rhombohedral Y3ZrS6 (yttrium zirconium sulfide) in R-3, No. 148 was studied in DFT (r2SCAN), where its mean atomic volume equals 24.8 A^3/atom.
orthorhombic Sr2YCu2NiO7 in Ima2, No. 46 was studied in r2SCAN+U, where its mean atomic volume equals 12.9 A^3/atom.
Within r2SCAN+rVV10, hexagonal GdYH2I4 in P-6m2, No. 187 is found to have a mean atomic volume of 26.8 A^3/atom.
Within r2SCAN+rVV10, monoclinic BaSr2Al2Sb4 (barium strontium aluminum antimonide) in C2/m, No. 12 is found to have a mean atomic volume of 32.7 A^3/atom.
Within DFT (r2SCAN), rhombohedral Cu4SnP10 (copper tin phosphide) in R3m, No. 160 is found to have a mean atomic volume of 18.1 A^3/atom.
orthorhombic Cr2O(PO4)2 in Pnma, No. 62 was studied in r2SCAN+U, where its mean atomic volume equals 12.4 A^3/atom.
Within DFT (r2SCAN), orthorhombic intermetallic YSc2Al2 in Cmcm, No. 63 is found to have a mean atomic volume of 22.1 A^3/atom.
Within r2SCAN+U+rVV10, Pb2WF8 in P-1 is found to have a mean atomic volume of 14.3 A^3/atom.
LaMgAg2 in Fm-3m was studied in DFT (r2SCAN), where its mean atomic volume equals 23.6 A^3/atom.
Within DFT (r2SCAN), hexagonal intermetallic Hf3Rh2PdAl3 in P-62m, No. 189 is found to have a mean atomic volume of 17.0 A^3/atom.
rhombohedral intermetallic Hf2RuAl3 in R-3m, No. 166 was studied in DFT (r2SCAN), where its mean atomic volume equals 16.7 A^3/atom.
rhombohedral Hg2NiPoO6 in R-3, No. 148 was studied in r2SCAN+U, where its mean atomic volume equals 12.6 A^3/atom.
tetragonal La2Rh4AsP3 in P-4m2, No. 115 was studied in DFT (r2SCAN), where its mean atomic volume equals 17.4 A^3/atom.
Within r2SCAN+U+rVV10, trigonal RbSrVBr6 (rubidium strontium vanadium bromide) in P-31c, No. 163 is found to have a mean atomic volume of 36.0 A^3/atom.
IrBe2 in Cmcm was studied in DFT (r2SCAN), where its mean atomic volume equals 10.1 A^3/atom.
Within r2SCAN+U, triclinic LiPu4F10 (lithium plutonium fluoride) in P-1, No. 2 is found to have a mean atomic volume of 15.9 A^3/atom.
BaLa2CrN4 in Cmcm was studied in DFT (r2SCAN), where its mean atomic volume equals 17.6 A^3/atom.
orthorhombic TiGaGe (titanium gallium germanide) in Cmcm, No. 63 was studied in DFT (r2SCAN), where its mean atomic volume equals 15.8 A^3/atom.
Mn2VSi in Fm-3m was studied in DFT (r2SCAN), where its mean atomic volume equals 11.2 A^3/atom.
Within r2SCAN+U, Rb3TiF6 in P-1 is found to have a mean atomic volume of 18.8 A^3/atom.
Within DFT (r2SCAN), monoclinic Co3S4 (cobalt sulfide) in C2/m, No. 12 is found to have a mean atomic volume of 14.6 A^3/atom. In experiments on Co3S4 (Fd-3m), the volume is 14.84 Å³/atom (diffraction).
CuAg5Zn2 in Amm2 was studied in DFT (r2SCAN), where its mean atomic volume equals 15.7 A^3/atom.
Within r2SCAN+U, Pr5Fe2O12 in C2/m is found to have a mean atomic volume of 14.5 A^3/atom.
Within DFT (r2SCAN), orthorhombic V2N (vanadium nitride) in Pbcn, No. 60 is found to have a mean atomic volume of 10.3 A^3/atom.
triclinic Na2TlNbBr8 (sodium thallium niobium bromide) in P-1, No. 2 was studied in r2SCAN+rVV10, where its mean atomic volume equals 29.6 A^3/atom.
Within r2SCAN+rVV10, monoclinic Na3La2PuSe6 (sodium lanthanum plutonium selenide) in C2/m, No. 12 is found to have a mean atomic volume of 27.5 A^3/atom.
Within r2SCAN+rVV10, NaLiPbCl4 in Imma is found to have a mean atomic volume of 25.6 A^3/atom.
orthorhombic intermetallic La2Pd3Al5 in Ibam, No. 72 was studied in DFT (r2SCAN), where its mean atomic volume equals 19.9 A^3/atom.
orthorhombic Ti3S4 (titanium sulfide) in Cmmm, No. 65 was studied in DFT (r2SCAN), where its mean atomic volume equals 17.1 A^3/atom.
Within r2SCAN+U+rVV10, triclinic RbCrSn2Cl8 (rubidium chromium tin chloride) in P-1, No. 2 is found to have a mean atomic volume of 27.7 A^3/atom.
triclinic Tl3WI2Cl6 in P-1, No. 2 was studied in r2SCAN+U+rVV10, where its mean atomic volume equals 31.6 A^3/atom.
KUTaO6 in Imma was studied in DFT (r2SCAN), where its mean atomic volume equals 17.4 A^3/atom.